Compound & Symmetry & System & Functional & Result & lab value \\
\hline
Cs2Li2ZrSe4 & C222 & - & hybrid DFT (HSE06) & theoretical E$_{g}$ 3.45 eV & - \\
NaGaHfTe4 & Cm & - & DFT-PBEsol & DOS near E$_{F}$ (about ±0.2 eV) 0.190 states/eV per atom & - \\
Co2NiIn3 & P4/mmm & - & DFT-PBEsol & DOS near E$_{F}$ (about ±0.4 eV) 0.707 states/eV per atom; degree of spin polarisation around E$_{F}$ -11.29 %; largest single-site spin moment (m$_{max}$) 0.605 Bohr magnetons & - \\
triclinic ordered In₀.₅Ga₀.₅Al₅N₅As & P1 & uniaxial strain ε = +1% along [100] & MACE-MPA-0 (machine-learned potential) & V/N 12.8 Å^3/atom & - \\
MgTiF6 & P-31c & -1.5% uniaxial strain along [0001] & hybrid DFT (HSE06) & unit-cell edge length a 5.041 angstrom; c-axis lattice parameter 9.063 angstrom; ρ 3.099 g cm⁻³; mean nearest-neighbor separation 1.884 angstrom; min. Mg–1NN distance 1.994 angstrom; maximum first-shell bond length around magnesium 1.994 angstrom & - \\
C$_{3}$H$_{20}$Cl$_{2}$N$_{2}$O$_{5}$Pt & P-1 & at 0.5 GPa & r2SCAN+D3(BJ) & unit-cell edge length a 6.245 angstrom; c-axis lattice parameter 13.01 angstrom; ρ 2.518 g cm⁻³; mean nearest-neighbor separation 1.136 angstrom; min. Pt–1NN distance 2.001 angstrom; maximum first-shell bond length around platinum 2.588 angstrom & C3H20Cl2N2O5Pt (P-1): a = 6.197, b = 8.163, c = 12.978 Å (single crystal, 150 K, single-crystal X-ray diffraction, on the paper's own axes) \\
ZnMg$_{3}$S$_{4}$ & P-43m & - & DFT-PBEsol & Voigt-Reuss-Hill Poisson ratio ν$_{VRH}$ 0.271; polycrystalline longitudinal sound velocity 4.578 km s⁻¹; isotropic aggregate V$_{S}$ 2.566 km s⁻¹; elastic Debye temperature θ$_{D}$ 291.7 K & - \\
ScGa3Al3N7 & Cm & - & MACE-MPA-0 (machine-learned potential) & bulk modulus B$_{0}$ 164 GPa & - \\